Compound  Space group  System  Theory  Volume per atom [Å³ per atom]  lab value
W₂ReS₆O₃  Cmmm, No. 65  -  PBE  23  -
ordered In₀.₆Ga₀.₄P  R3m, No. 160  -  PBEsol  23  -
Hf₂Ti₂CN₃  R-3m, No. 166  uniaxial strain ε = +3% along [0001]  PBE  11  -
rhombohedral bismuth ferrite  R3c, No. 161  (0001)-plane biaxial strain: +1.5%  r²SCAN  13  unstrained BiFeO3 (R3c): volume = 12.47 Å³/atom (295 K, diffraction)